Relaxed structures from a DFT study of interstitial Ti in Dy2O3 (Ia-3)

They can include metastable forms and reference structures, such as a clean host or a free molecule. Learned potentials proposed many of the starting structures, and made any amorphous part.

A periodic cell (Dy64O96Ti, charge +1, atomic moments summing to 2.6 μB), relaxed in r2SCAN:
161
Lattice="-10.5989 -10.5989 0 -10.5989 0 -10.5989 0 -10.5989 -10.5989" pbc="T T T"
O -12.126 -11.994 -20.057
O -14.757 -14.371 -19.802
O -17.265 -16.926 -19.701
Dy -13.577 -16.046 -18.553
Ti -13.249 -13.248 -18.548
Dy -12.92 -10.451 -18.544
Dy -16.046 -13.253 -18.22
Dy -10.583 -7.934 -18.198
O -17.294 -14.879 -17.375
O -14.503 -11.74 -17.426
O -9.232 -9.57 -17.395
O -16.953 -19.698 -17.275
O -14.847 -17.417 -17.265
O -11.74 -12.125 -17.294
O -14.371 -14.502 -17.04
O -19.707 -17.276 -16.941
O -12.075 -9.203 -16.917
Dy -13.237 -18.226 -15.879
Dy -15.888 -15.9 -15.898
Dy -18.563 -13.598 -15.883
Dy -10.598 -10.609 -15.897
Dy -7.954 -8.294 -15.897
Dy -13.253 -12.919 -15.751
O -14.411 -19.822 -14.857
O -17.383 -17.261 -14.874
O -9.104 -11.976 -14.857
O -14.402 -9.232 -14.87
O -12.095 -14.539 -14.816
O -11.636 -17.398 -14.524
O -16.926 -14.402 -14.532
O -14.88 -12.075 -14.503
O -9.574 -9.114 -14.536
O -11.642 -6.79 -14.52
O -14.52 -16.94 -14.404
O -19.82 -14.855 -14.407
O -9.224 -14.86 -14.398
O -11.965 -11.649 -14.379
O -6.68 -9.548 -14.408
Dy -15.907 -18.545 -13.596
Dy -10.58 -13.26 -13.57
Dy -18.203 -15.899 -13.254
Dy -8.297 -10.589 -13.251
Dy -2.995 -10.586 -13.268
Dy -12.898 -5.314 -13.263
Dy -12.903 -15.91 -13.229
Dy -13.599 -10.583 -13.234
Dy -10.59 -18.55 -12.901
Dy -15.904 -13.247 -12.894
Dy -5.318 -13.236 -12.927
Dy -10.597 -7.944 -12.904
O -11.977 -20.155 -12.093
O -9.218 -16.948 -12.09
O -14.524 -14.85 -12.098
O -17.276 -11.641 -12.09
O -6.674 -11.636 -12.099
O -11.975 -9.543 -12.098
O -9.236 -6.323 -12.084
O -11.634 -14.408 -11.959
O -20.17 -12.095 -11.966
O -9.558 -12.085 -11.975
O -14.855 -9.108 -11.977
O -4.262 -9.098 -11.973
O -6.35 -6.79 -11.98
O -11.617 -3.823 -11.995
O -17.398 -14.522 -11.654
O -3.804 -11.957 -11.681
O -12.086 -17.273 -11.64
O -6.794 -14.52 -11.641
O -14.402 -11.968 -11.64
O -9.108 -9.217 -11.65
O -12.095 -6.665 -11.628
Dy -13.244 -2.978 -10.746
Dy -7.944 -18.203 -10.601
Dy -15.899 -15.89 -10.602
Dy -10.595 -15.899 -10.591
Dy -5.3 -15.887 -10.601
Dy -13.244 -13.589 -10.598
Dy -18.534 -12.898 -10.614
Dy -7.968 -12.902 -10.611
Dy -15.895 -10.602 -10.595
Dy -10.606 -10.595 -10.6
Dy -5.299 -10.599 -10.598
Dy -0.011 -10.596 -10.6
Dy -13.25 -8.303 -10.605
Dy -2.661 -8.27 -10.618
Dy -7.951 -7.601 -10.608
Dy -10.597 -5.3 -10.588
O -9.1 -14.523 -9.551
O -12.098 -11.968 -9.553
O -17.389 -9.22 -9.556
O -6.8 -9.224 -9.561
O -14.422 -6.695 -9.581
O -3.809 -6.658 -9.564
O -9.08 -3.933 -9.548
O -9.544 -17.397 -9.223
O -14.852 -14.398 -9.23
O -16.94 -12.095 -9.229
O -6.382 -12.094 -9.241
O -11.646 -9.1 -9.225
O -1.051 -9.079 -9.233
O -9.557 -6.793 -9.222
O -11.968 -14.851 -9.099
O -9.239 -11.634 -9.109
O -14.528 -9.557 -9.102
O -3.941 -9.516 -9.103
O -6.675 -6.34 -9.111
O -11.995 -4.157 -9.072
O -9.203 -1.018 -9.123
Dy -10.599 -13.243 -8.29
Dy -15.914 -7.963 -8.3
Dy -5.312 -7.929 -8.295
Dy -10.451 -2.644 -8.278
Dy -18.194 -10.593 -7.951
Dy -7.628 -10.579 -7.961
Dy -2.99 -5.298 -7.954
Dy -8.303 -15.904 -7.948
Dy -12.908 -10.599 -7.945
Dy -8.271 -5.318 -7.938
Dy -10.586 -7.968 -7.603
Dy -5.299 -2.654 -7.609
O -14.529 -11.645 -6.799
O -9.224 -9.557 -6.787
O -11.958 -6.381 -6.795
O -1.37 -6.34 -6.796
O -6.659 -4.264 -6.789
O -9.558 -14.401 -6.669
O -11.645 -12.098 -6.669
O -6.341 -9.104 -6.677
O -4.252 -6.797 -6.674
O -9.517 -3.803 -6.658
O -6.818 -11.965 -6.351
O -12.089 -9.239 -6.334
O -9.099 -6.673 -6.337
O -3.8 -3.93 -6.346
O -6.798 -1.374 -6.347
Dy -10.602 -15.894 -5.303
Dy -13.253 -12.907 -5.301
Dy -15.902 -10.598 -5.307
Dy -10.598 -10.606 -5.296
Dy -5.301 -10.598 -5.31
Dy -7.947 -8.296 -5.29
Dy -2.648 -7.594 -5.294
Dy -10.6 -5.298 -5.3
Dy -5.292 -5.303 -5.299
Dy -7.93 -2.995 -5.287
O -1.497 -3.929 -4.258
O -9.099 -11.975 -4.245
O -6.79 -6.68 -4.249
O -9.548 -9.107 -3.919
O -6.34 -3.812 -3.924
O -4.264 -1.49 -3.94
O -11.973 -11.646 -3.801
O -6.662 -9.574 -3.815
O -3.923 -6.354 -3.8
Dy -10.593 -13.25 -3.004
Dy -5.301 -7.954 -2.995
Dy -8.294 -10.597 -2.645
Dy -7.601 -5.308 -2.647
O -3.933 -4.248 -1.519
O -6.324 -6.784 -1.363
O -9.114 -9.235 -1.025

A periodic cell (Dy64O96Ti, charge +3, atomic moments summing to 0.9 μB), relaxed in r2SCAN:
161
Lattice="-10.5989 -10.5989 0 -10.5989 0 -10.5989 0 -10.5989 -10.5989" pbc="T T T"
O -12.258 -12.024 -19.989
O -17.255 -16.899 -19.716
O -14.608 -14.065 -19.745
Dy -12.959 -10.406 -18.554
Dy -13.537 -16.092 -18.542
Ti -13.248 -13.249 -18.548
Dy -16.147 -13.246 -18.215
Dy -10.577 -7.949 -18.197
O -14.504 -11.832 -17.552
O -17.28 -14.904 -17.368
O -11.888 -12.433 -17.351
O -9.241 -9.599 -17.379
O -16.955 -19.683 -17.28
O -14.832 -17.401 -17.268
O -14.238 -14.474 -17.107
O -19.71 -17.291 -16.942
O -12.084 -9.262 -16.906
Dy -13.229 -18.231 -15.869
Dy -15.897 -15.93 -15.878
Dy -18.571 -13.61 -15.866
Dy -7.945 -8.295 -15.903
Dy -10.57 -10.581 -15.841
Dy -13.301 -12.96 -15.644
O -14.417 -19.816 -14.865
O -17.375 -17.259 -14.882
O -9.11 -11.974 -14.854
O -14.418 -9.238 -14.883
O -12.109 -14.551 -14.794
O -11.63 -17.396 -14.525
O -16.908 -14.409 -14.535
O -14.916 -12.057 -14.502
O -9.587 -9.126 -14.539
O -11.64 -6.801 -14.519
O -14.521 -16.942 -14.404
O -19.814 -14.868 -14.413
O -9.225 -14.857 -14.397
O -11.979 -11.662 -14.402
O -6.686 -9.542 -14.409
Dy -15.905 -18.551 -13.591
Dy -10.574 -13.268 -13.56
Dy -2.989 -10.573 -13.288
Dy -12.888 -5.334 -13.271
Dy -18.198 -15.895 -13.247
Dy -12.908 -15.925 -13.209
Dy -13.608 -10.565 -13.226
Dy -8.287 -10.594 -13.24
Dy -10.591 -18.546 -12.907
Dy -15.913 -13.243 -12.88
Dy -5.324 -13.23 -12.936
Dy -10.601 -7.948 -12.897
O -11.975 -20.156 -12.093
O -9.211 -16.956 -12.088
O -14.525 -14.844 -12.101
O -17.28 -11.63 -12.084
O -6.672 -11.641 -12.1
O -11.982 -9.538 -12.101
O -9.235 -6.32 -12.075
O -11.633 -14.413 -11.953
O -20.187 -12.089 -11.962
O -9.563 -12.082 -11.977
O -14.856 -9.098 -11.977
O -4.267 -9.102 -11.972
O -6.355 -6.788 -11.985
O -11.58 -3.842 -11.995
O -17.402 -14.516 -11.656
O -3.788 -11.947 -11.702
O -9.107 -9.215 -11.657
O -12.079 -17.281 -11.633
O -6.788 -14.524 -11.643
O -14.403 -11.96 -11.645
O -12.078 -6.66 -11.614
Dy -13.195 -2.939 -10.853
Dy -10.599 -21.167 -10.619
Dy -7.952 -18.203 -10.594
Dy -15.895 -15.889 -10.602
Dy -10.596 -15.898 -10.586
Dy -13.244 -13.584 -10.591
Dy -18.524 -12.888 -10.631
Dy -7.986 -12.911 -10.618
Dy -15.891 -10.594 -10.588
Dy -10.611 -10.595 -10.596
Dy -5.311 -10.596 -10.612
Dy -13.247 -8.295 -10.605
Dy -2.668 -8.267 -10.629
Dy -7.942 -7.607 -10.607
Dy -10.562 -5.32 -10.598
O -12.1 -11.963 -9.552
O -17.384 -9.207 -9.555
O -6.797 -9.229 -9.569
O -3.813 -6.664 -9.564
O -14.412 -6.637 -9.591
O -9.097 -14.53 -9.545
O -9.067 -3.939 -9.545
O -9.541 -17.414 -9.217
O -14.852 -14.402 -9.232
O -16.948 -12.088 -9.231
O -6.402 -12.104 -9.243
O -11.649 -9.092 -9.228
O -1.065 -9.097 -9.229
O -9.55 -6.793 -9.22
O -11.965 -14.855 -9.096
O -9.244 -11.636 -9.115
O -14.528 -9.525 -9.1
O -3.951 -9.521 -9.1
O -6.672 -6.343 -9.115
O -9.216 -0.996 -9.129
O -11.992 -4.067 -8.945
Dy -10.605 -13.244 -8.284
Dy -15.919 -7.95 -8.3
Dy -5.319 -7.922 -8.292
Dy -10.349 -2.653 -8.282
Dy -18.184 -10.583 -7.952
Dy -7.645 -10.564 -7.973
Dy -2.986 -5.301 -7.954
Dy -8.312 -15.915 -7.946
Dy -12.911 -10.598 -7.944
Dy -8.252 -5.335 -7.925
Dy -10.578 -7.977 -7.607
Dy -5.292 -2.655 -7.614
O -14.53 -11.643 -6.802
O -9.225 -9.556 -6.784
O -11.947 -6.378 -6.798
O -1.369 -6.374 -6.798
O -6.653 -4.263 -6.783
O -9.548 -14.41 -6.667
O -11.644 -12.096 -6.666
O -6.347 -9.106 -6.678
O -4.248 -6.807 -6.67
O -9.495 -3.795 -6.655
O -6.83 -11.96 -6.353
O -6.8 -1.369 -6.353
O -12.084 -9.236 -6.334
O -9.1 -6.67 -6.329
O -3.797 -3.936 -6.346
Dy -13.252 -12.914 -5.307
Dy -15.9 -10.6 -5.312
Dy -10.601 -10.609 -5.296
Dy -5.335 -10.579 -5.3
Dy -7.954 -8.292 -5.291
Dy -2.65 -7.604 -5.293
Dy -10.586 -5.303 -5.286
Dy -5.286 -5.304 -5.302
Dy -0.006 -5.305 -5.31
Dy -7.911 -2.988 -5.28
O -1.494 -3.939 -4.253
O -9.094 -11.982 -4.243
O -6.79 -6.684 -4.241
O -9.542 -9.111 -3.913
O -6.334 -3.817 -3.921
O -4.264 -1.486 -3.945
O -11.97 -11.654 -3.797
O -6.662 -9.579 -3.823
O -3.915 -6.361 -3.797
Dy -10.583 -13.255 -3.018
Dy -5.296 -7.951 -3.001
Dy -8.297 -10.603 -2.651
Dy -7.61 -5.305 -2.658
O -3.918 -4.237 -1.496
O -6.31 -6.773 -1.359
O -9.121 -9.239 -1.016
Dy -5.327 -5.318 -0.057

A periodic cell (Dy64O96Ti, charge +4), relaxed in r2SCAN:
161
Lattice="-10.5989 -10.5989 0 -10.5989 0 -10.5989 0 -10.5989 -10.5989" pbc="T T T"
Dy -15.86 -15.872 -21.131
O -12.075 -11.963 -20.182
O -14.882 -14.421 -19.835
O -17.27 -16.964 -19.701
Dy -13.584 -15.892 -18.537
Dy -12.897 -10.595 -18.544
Dy -15.901 -13.253 -18.198
Dy -10.615 -7.948 -18.188
O -17.284 -14.841 -17.414
O -14.534 -11.615 -17.376
O -9.233 -9.543 -17.404
O -16.933 -19.713 -17.255
O -14.861 -17.38 -17.279
O -11.656 -12.09 -17.285
O -19.707 -17.263 -16.966
O -14.407 -14.512 -16.957
O -12.113 -9.213 -16.956
Dy -13.294 -18.213 -15.925
Dy -15.911 -15.897 -15.897
Dy -10.61 -15.887 -15.91
Dy -18.549 -13.609 -15.917
Dy -13.236 -12.913 -15.905
Dy -15.829 -10.637 -15.926
Dy -10.596 -10.586 -15.9
Dy -5.298 -10.596 -15.886
Dy -7.944 -8.282 -15.893
Dy -10.595 -5.302 -15.897
O -17.4 -17.262 -14.854
O -12.095 -14.527 -14.864
O -9.115 -11.954 -14.864
O -14.393 -19.831 -14.844
O -14.4 -9.226 -14.832
O -11.708 -17.405 -14.557
O -16.954 -14.393 -14.533
O -14.85 -12.091 -14.525
O -9.553 -9.097 -14.535
O -11.665 -6.79 -14.535
O -14.543 -16.933 -14.416
O -19.833 -14.831 -14.409
O -9.257 -14.789 -14.392
O -11.978 -11.636 -14.417
O -6.664 -9.553 -14.398
Dy -15.904 -18.542 -13.583
Dy -10.624 -13.203 -13.584
Dy -12.945 -15.863 -13.274
Dy -8.282 -10.593 -13.255
Dy -12.887 -5.282 -13.251
Dy -18.215 -15.903 -13.245
Dy -7.666 -15.623 -13.236
Dy -13.553 -10.634 -13.225
Dy -3.011 -10.615 -13.249
Dy -10.874 -18.559 -12.967
Dy -15.872 -13.294 -12.915
Dy -5.266 -13.231 -12.888
Dy -10.593 -7.954 -12.917
O -9.15 -17.195 -12.417
O -11.957 -20.215 -12.074
O -14.519 -14.861 -12.082
O -17.239 -11.707 -12.106
O -6.664 -11.664 -12.091
O -11.954 -9.563 -12.084
O -9.234 -6.345 -12.102
O -11.647 -14.406 -11.974
O -20.13 -12.097 -11.972
O -9.543 -12.103 -11.966
O -4.233 -9.107 -11.964
O -6.345 -6.8 -11.964
O -11.655 -3.784 -11.985
O -14.79 -9.092 -11.941
O -12.098 -17.27 -11.666
O -12.104 -6.665 -11.656
O -17.382 -14.543 -11.635
O -6.773 -14.538 -11.582
O -14.401 -11.97 -11.635
O -3.807 -11.987 -11.637
O -9.098 -9.234 -11.646
Dy -10.668 -15.86 -10.573
Dy -13.261 -13.583 -10.594
Dy -18.523 -12.944 -10.564
Dy -7.948 -12.886 -10.583
Dy -15.886 -10.611 -10.587
Dy -10.586 -10.599 -10.602
Dy -5.302 -10.595 -10.603
Dy -13.203 -8.284 -10.575
Dy -2.666 -8.311 -10.566
Dy -7.955 -7.616 -10.606
Dy -10.6 -5.301 -10.613
Dy -5.302 -5.312 -10.599
Dy -13.244 -3.001 -10.603
Dy -10.625 -0.069 -10.561
Dy -7.96 -18.266 -10.33
O -9.124 -14.541 -9.598
O -14.406 -6.674 -9.552
O -9.117 -3.92 -9.563
O -12.09 -11.984 -9.542
O -17.405 -9.257 -9.492
O -6.79 -9.234 -9.534
O -3.785 -6.684 -9.543
O -9.615 -17.373 -9.243
O -14.841 -14.407 -9.214
O -16.933 -12.095 -9.229
O -6.337 -12.091 -9.211
O -11.636 -9.116 -9.22
O -1.001 -9.124 -9.243
O -9.564 -6.783 -9.245
O -11.963 -14.882 -9.123
O -9.213 -11.655 -9.085
O -14.527 -9.563 -9.103
O -3.91 -9.561 -9.107
O -6.666 -6.355 -9.095
O -11.984 -4.242 -9.109
O -9.224 -1.048 -9.108
Dy -10.595 -13.244 -8.302
Dy -15.863 -7.973 -8.255
Dy -5.282 -7.95 -8.312
Dy -10.604 -2.662 -8.285
Dy -12.914 -10.604 -7.963
Dy -7.587 -10.632 -7.967
Dy -8.284 -5.274 -7.996
Dy -3.001 -5.303 -7.955
Dy -8.31 -15.865 -7.934
Dy -18.213 -10.624 -7.905
Dy -10.634 -7.924 -7.646
Dy -5.294 -2.637 -7.615
O -14.513 -11.656 -6.792
O -9.226 -9.532 -6.798
O -11.969 -6.334 -6.797
O -1.389 -6.337 -6.793
O -6.674 -4.251 -6.792
O -9.561 -14.405 -6.69
O -11.615 -12.076 -6.665
O -6.281 -9.125 -6.66
O -4.298 -6.774 -6.657
O -9.564 -3.803 -6.671
O -9.091 -6.641 -6.41
O -6.774 -11.956 -6.303
O -12.091 -9.224 -6.348
O -3.823 -3.935 -6.316
O -6.782 -1.379 -6.337
Dy -7.935 -8.23 -5.576
Dy -10.637 -10.627 -5.37
Dy -13.254 -12.897 -5.297
Dy -2.634 -7.588 -5.333
Dy -5.273 -5.23 -5.338
Dy -7.974 -2.954 -5.335
O -9.123 -11.955 -4.317
O -1.492 -3.91 -4.263
O -7.117 -6.747 -4.004
O -9.301 -8.774 -3.852
O -6.366 -3.8 -3.928
O -4.242 -1.514 -3.915
O -11.955 -11.6 -3.825
O -3.942 -6.283 -3.825
O -6.75 -9.3 -3.488
Dy -10.631 -13.264 -3.012
Dy -5.028 -7.937 -2.931
Dy -8.228 -10.871 -2.661
Ti -7.954 -7.945 -2.656
O -6.597 -7.11 -1.452
O -3.942 -4.297 -1.477
O -8.783 -9.148 -1.301

A periodic cell (Dy32O48Ti, charge +2, atomic moments summing to 1.9 μB), relaxed in r2SCAN with forces of up to 0.34 eV/Å left:
81
Lattice="0 0 -10.5989 0 10.5989 0 10.5989 0 0" pbc="T T T"
O 3.806 1.379 -9.6
O 6.789 3.917 -9.592
O 1.456 6.687 -9.631
O 9.102 9.207 -9.579
O 9.547 1.489 -9.257
O 6.331 6.785 -9.263
O 4.246 9.096 -9.253
O 1.037 3.795 -9.25
O 3.926 4.259 -9.172
O 6.662 1.042 -9.132
O 9.22 6.35 -9.111
O 1.357 9.556 -9.135
Dy 5.293 2.657 -8.321
Dy 10.595 7.962 -8.317
Dy 2.293 5.309 -8.157
Dy 2.984 0.025 -8.031
Dy 7.598 5.282 -8.019
Dy 8.279 10.583 -7.999
Dy 10.581 2.614 -7.661
Dy 5.299 7.935 -7.651
O 9.205 4.212 -6.873
O 6.667 9.527 -6.855
O 1.352 1.027 -6.814
O 4.249 1.494 -6.72
O 6.34 3.814 -6.679
O 3.9 6.22 -6.737
O 1.169 6.757 -6.655
O 9.573 9.086 -6.683
O 9.073 1.357 -6.387
O 6.831 6.678 -6.396
O 3.841 9.279 -6.439
O 1.548 3.955 -6.34
Dy 5.338 0.028 -5.366
Dy 10.377 5.345 -5.383
Dy 10.527 0.032 -5.3
Dy 2.633 2.184 -5.332
Dy 7.934 2.947 -5.333
Ti 2.637 5.328 -5.327
Dy 5.495 5.344 -5.281
Dy 2.634 7.914 -5.332
Dy 7.934 8.322 -5.334
O 6.791 1.356 -4.281
O 3.722 3.952 -4.323
O 9.04 6.68 -4.27
O 1.423 9.279 -4.231
O 9.527 3.816 -3.988
O 4.099 6.75 -4.012
O 6.295 9.085 -3.983
O 3.915 1.025 -3.852
O 1.016 1.495 -3.945
O 1.368 6.223 -3.925
O 6.664 4.21 -3.792
O 9.198 9.528 -3.811
Dy 5.285 2.614 -3.006
Dy 10.566 7.939 -3.013
Dy 7.586 10.584 -2.668
Dy 2.28 0.024 -2.637
Dy 8.268 5.284 -2.647
Dy 2.974 5.312 -2.503
Dy 5.269 7.96 -2.35
Dy 10.57 2.657 -2.344
O 6.645 6.35 -1.553
O 9.202 1.042 -1.535
O 1.338 4.26 -1.495
O 3.908 9.556 -1.53
O 6.318 1.488 -1.41
O 4.232 3.795 -1.416
O 9.534 6.785 -1.402
O 1.021 9.096 -1.412
O 1.46 1.379 -1.068
O 9.075 3.919 -1.074
O 6.761 9.205 -1.089
O 3.811 6.687 -1.029
Dy 7.931 2.291 -0.034
Dy 2.633 2.963 -0.035
Dy 5.327 5.288 -0.037
Dy 10.539 5.289 -0.027
Dy 7.932 7.615 -0.033
Dy 2.632 8.318 -0.033
Dy 5.296 10.588 -0.025
Dy 10.569 10.587 -0.042

A periodic cell (Dy32O48Ti, charge +3, atomic moments summing to 0.9 μB), relaxed in r2SCAN:
81
Lattice="0 0 -10.5989 0 10.5989 0 10.5989 0 0" pbc="T T T"
Dy 7.95 7.611 -10.595
O 1.453 6.67 -9.607
O 9.103 9.223 -9.563
O 6.795 3.929 -9.522
O 3.62 1.401 -9.355
O 9.488 1.519 -9.254
O 1.208 3.63 -9.172
O 6.348 6.807 -9.206
O 4.23 9.073 -9.234
O 6.669 0.982 -9.145
O 9.223 6.309 -9.114
O 1.344 9.5 -9.099
O 3.85 4.026 -8.768
Dy 10.541 7.944 -8.3
Dy 5.54 2.605 -8.225
Dy 8.282 10.569 -7.967
Ti 2.643 2.659 -7.943
Dy 7.603 5.348 -7.919
Dy 2.322 5.553 -7.944
Dy 2.964 10.364 -7.942
Dy 10.345 2.713 -7.66
Dy 5.344 7.972 -7.586
O 1.437 1.293 -7.117
O 3.942 6.418 -6.787
O 6.662 9.607 -6.772
O 4.079 1.687 -6.714
O 9.216 4.335 -6.741
O 1.055 6.843 -6.653
O 9.537 9.109 -6.68
O 6.397 3.799 -6.632
O 1.668 3.918 -6.531
O 9.09 1.388 -6.364
O 6.782 6.693 -6.323
O 3.833 9.247 -6.28
Dy 5.31 0.021 -5.256
Dy 0.003 5.349 -5.271
Dy 5.296 5.313 -5.285
Dy 7.934 8.306 -5.291
Dy 10.536 10.583 -5.288
Dy 7.959 3.015 -5.235
Dy 2.667 7.632 -5.242
Dy 2.644 2.38 -5.102
O 9.124 6.686 -4.267
O 1.464 9.248 -4.293
O 6.792 1.397 -4.234
O 3.794 3.963 -4.184
O 0.993 1.485 -3.966
O 9.587 3.84 -3.924
O 4.262 6.796 -3.902
O 6.317 9.139 -3.924
O 3.923 1.084 -3.781
O 6.676 4.278 -3.792
O 1.382 6.368 -3.781
O 9.22 9.59 -3.83
Dy 5.327 2.679 -2.964
Dy 10.588 7.963 -2.99
Dy 2.293 10.57 -2.672
Dy 7.589 0.004 -2.638
Dy 2.993 5.348 -2.615
Dy 8.296 5.315 -2.649
Dy 10.557 2.64 -2.323
Dy 5.297 7.954 -2.297
O 9.209 1.04 -1.495
O 1.363 4.235 -1.506
O 6.665 6.327 -1.457
O 3.904 9.549 -1.506
O 6.297 1.478 -1.363
O 9.567 6.779 -1.363
O 1.024 9.121 -1.386
O 4.293 3.834 -1.32
O 1.492 1.356 -1.102
O 9.093 3.921 -1.054
O 3.822 6.669 -0.995
O 6.76 9.231 -1.02
Dy 2.642 2.938 -0.185
Dy 7.926 2.303 -0.052
Dy 10.589 0.006 -0.003
Dy 5.349 5.334 0
Dy 10.575 5.297 -0.031
Dy 2.618 8.285 -0.045
Dy 5.283 10.568 -0.016

A periodic cell (Dy32O48Ti, charge +4), relaxed in HSE06:
81
Lattice="0 0 -10.5989 0 10.5989 0 10.5989 0 0" pbc="T T T"
Dy 7.902 7.599 -10.593
O 3.818 1.38 -9.568
O 6.784 3.915 -9.572
O 1.481 6.718 -9.534
O 9.125 9.251 -9.402
O 0.997 3.851 -9.255
O 6.669 1.111 -9.161
O 6.306 6.794 -9.225
O 4.257 9.118 -9.23
O 9.912 1.216 -9.081
O 3.893 4.257 -9.121
O 9.176 6.253 -9.138
O 1.273 9.66 -8.964
Dy 5.266 2.709 -8.309
Dy 10.541 7.673 -8.298
Dy 2.332 5.301 -7.95
Dy 7.532 5.3 -7.95
Dy 7.968 10.597 -7.951
Ti 0.125 0.003 -7.947
Dy 3.194 0 -7.95
Dy 10.541 2.932 -7.603
Dy 5.265 7.89 -7.591
O 1.277 0.943 -6.933
O 9.175 4.347 -6.761
O 3.893 6.343 -6.779
O 9.911 9.385 -6.818
O 4.257 1.481 -6.67
O 6.307 3.805 -6.675
O 6.669 9.488 -6.739
O 0.995 6.751 -6.646
O 9.132 1.346 -6.503
O 1.481 3.883 -6.366
O 6.783 6.684 -6.328
O 3.818 9.22 -6.331
Dy 2.708 2.352 -5.276
Dy 7.903 3 -5.308
Dy 5.285 5.319 -5.281
Dy 2.619 7.629 -5.29
Dy 0.001 5.284 -5.22
Dy 7.89 8.247 -5.226
Dy 5.268 10.575 -5.235
Dy 10.501 0.123 -4.994
O 6.809 1.347 -4.287
O 3.789 3.93 -4.267
O 9.099 6.668 -4.255
O 1.443 9.292 -4.25
O 1.1 1.574 -3.927
O 9.527 3.759 -3.935
O 4.229 6.815 -3.925
O 6.351 9.06 -3.917
O 3.945 1.058 -3.792
O 6.667 4.256 -3.817
O 1.37 6.349 -3.79
O 9.187 9.533 -3.767
Dy 5.299 2.685 -2.995
Dy 0.006 7.9 -2.994
Dy 2.366 0.001 -2.65
Dy 2.992 5.299 -2.651
Dy 8.261 5.299 -2.651
Dy 7.542 0 -2.65
Dy 0.007 2.7 -2.306
Dy 5.299 7.914 -2.307
O 9.188 1.065 -1.534
O 1.37 4.251 -1.512
O 6.666 6.342 -1.485
O 3.945 9.541 -1.51
O 6.352 1.539 -1.384
O 4.229 3.785 -1.377
O 9.527 6.839 -1.367
O 1.1 9.025 -1.372
O 1.442 1.308 -1.05
O 9.098 3.931 -1.046
O 3.789 6.669 -1.035
O 6.807 9.252 -1.014
Dy 10.501 10.476 -0.304
Dy 5.267 0.025 -0.066
Dy 7.891 2.352 -0.073
Dy 0.001 5.317 -0.081
Dy 2.62 2.971 -0.011
Dy 5.285 5.28 -0.021
Dy 2.709 8.247 -0.025

A periodic cell (Dy32O48Ti, charge +3, net moment 1 μB), relaxed in HSE06:
81
Lattice="0 0 -10.5989 0 10.5989 0 10.5989 0 0" pbc="T T T"
Dy 0.047 5.274 -10.583
O 3.822 1.385 -9.579
O 6.785 3.968 -9.61
O 1.547 6.653 -9.539
O 8.928 9.17 -9.379
O 4.198 9.09 -9.259
O 9.531 1.508 -9.235
O 1.07 3.776 -9.216
O 6.606 7.117 -9.158
O 6.652 1.103 -9.099
O 3.951 4.302 -9.132
O 1.367 9.611 -9.145
O 9.212 6.539 -8.927
Dy 5.265 2.677 -8.307
Dy 0.252 7.954 -8.27
Dy 2.988 0.046 -7.986
Dy 7.683 5.1 -7.965
Ti 7.959 7.943 -7.956
Dy 8.235 0.187 -7.947
Dy 2.331 5.241 -7.926
Dy 0.053 2.61 -7.605
Dy 5.066 7.932 -7.642
O 6.705 9.347 -6.984
O 1.367 0.985 -6.779
O 9.265 4.185 -6.812
O 3.951 6.275 -6.767
O 9.312 8.769 -6.754
O 4.248 1.511 -6.696
O 6.386 3.779 -6.676
O 1.12 6.796 -6.653
O 6.989 6.716 -6.532
O 3.771 9.233 -6.373
O 9.132 1.32 -6.301
O 1.496 3.902 -6.333
Dy 5.271 0.013 -5.329
Dy 2.652 2.295 -5.299
Dy 7.982 2.967 -5.272
Dy 0.011 5.29 -5.305
Dy 5.331 5.258 -5.291
Dy 0.029 10.585 -5.254
Dy 2.681 7.585 -5.25
Dy 7.896 8.221 -5.059
O 6.779 1.362 -4.311
O 3.838 3.925 -4.285
O 1.512 9.204 -4.251
O 9.093 6.629 -4.198
O 1.022 1.456 -3.937
O 9.581 3.791 -3.924
O 4.318 6.773 -3.938
O 6.276 9.144 -3.936
O 3.933 1.016 -3.838
O 6.698 4.232 -3.8
O 1.394 6.32 -3.815
O 9.228 9.519 -3.801
Dy 5.3 2.636 -3.011
Dy 0.049 7.916 -2.997
Dy 7.602 0.056 -2.681
Dy 3.009 5.289 -2.666
Dy 8.315 5.232 -2.632
Dy 2.31 10.597 -2.647
Dy 0.018 2.651 -2.301
Dy 5.269 7.97 -2.316
O 9.219 1.055 -1.513
O 1.385 4.272 -1.475
O 6.689 6.368 -1.512
O 3.924 9.566 -1.498
O 6.336 1.496 -1.389
O 4.296 3.831 -1.376
O 9.641 6.742 -1.377
O 1 9.114 -1.375
O 3.806 6.682 -1.062
O 6.824 9.257 -1.115
O 1.481 1.362 -1.028
O 9.138 3.925 -1.002
Dy 8.021 7.666 -0.254
Dy 5.289 5.301 -0.059
Dy 2.637 8.301 -0.064
Dy 10.586 0.029 -0.022
Dy 7.935 2.321 -0.041
Dy 2.666 2.992 -0.013
Dy 5.308 10.597 -0.008
